Computed values

Q: What does r2SCAN meta-GGA give for KO3 (I4/mcm)?
A: The mass per unit volume is 2.21 g cm⁻³, the ΔE vs. competing phases is 45 meV atom⁻¹ and the cohesive energy E_c is 3.01 eV per atom.

Q: What does DFT (PBEsol) give for Li4Ba5Cd2S9 (R3m)?
A: The mass per unit volume is 4.00 g cm⁻³.

Task: estimate the r2SCAN meta-GGA result for Rb3K7Cd3O8 (Cm, No. 8).
Answer: net magnetization 0.0 μ_B/atom

Task: estimate the r2SCAN+rVV10 result for Ba3Sn2O6(OH)2 (P1, No. 1).
Answer: shear modulus of elasticity 43 GPa and elastic modulus 112 GPa

Task: estimate the DD-r2SCANH with spin-orbit coupling result for MgInGaTe4 (I-4, No. 82).
Answer: DD-r²SCANH direct–fundamental gap difference E_g,dir − E_g 0.06 eV

Task: estimate the r2SCAN+U result for monoclinic Sr2FeWO6.
Answer: maximum local moment m_max 3.46 Bohr magnetons, μ_0M 0.00 T and FM stabilisation energy against the most favourable competing order -8 meV per magnetic atom
In experiments on it, the ordered moment is 3.86 μB (for Fe, 10 K, neutron powder diffraction).

Q: What does r2SCAN+U give for TiSnF6 (R-3)?
A: The average volume per atom is 16 Å³/atom.

Task: estimate the r2SCAN meta-GGA result for KBe2H5 (P6mm, No. 183).
Answer: mass per unit volume 1.21 g cm⁻³, ΔE vs. competing phases -2 meV atom⁻¹ and cohesive energy E_c 2.73 eV per atom

Task: estimate the r2SCAN meta-GGA result for Cd3AsAt3 (Amm2, No. 38).
Answer: formation energy per atom -0.4 eV per atom

Task: estimate the r2SCAN+rVV10 result for Cs2GeS4 (C2/m).
Answer: calculated E_gap 2.7 eV

Q: What does a learned potential, on a structure that the potential relaxed and DFT didn't give for Pd2InSn (Fm-3m, No. 225)?
A: The equilibrium volume V_0 from ML force field relaxation only (no DFT relaxation) is 17.30 Å³/atom, the ΔE_f with both energy and relaxation from an ML potential instead of DFT is -0.549 eV per atom and the MLIP energy above competing phases (MLIP-relaxed structure, no DFT relaxation) is 68 meV atom⁻¹.

Q: What does r2SCAN meta-GGA give for Ti2VRu2PdSb3 (Imm2) (no spin)?
A: The mass per unit volume is 8.01 g cm⁻³ and the cohesive energy E_c is 4.83 eV per atom.

Q: What does DFT (PBE) give for RhIrSi (Pnma, No. 62)?
A: The calculated E_gap is 0.0 eV.

Task: estimate the r2SCAN meta-GGA result for KMn2CuAs2 (I41md, No. 109).
Answer: average volume per atom 20 Å³/atom

Q: What does r2SCAN meta-GGA give for SnSeS (P3m1, No. 156)?
A: The average volume per atom is 26 Å³/atom.

Task: estimate the r2SCAN+U result for Li3Mn2In3O8 (C222, No. 21).
Answer: formation energy per atom -2.0 eV per atom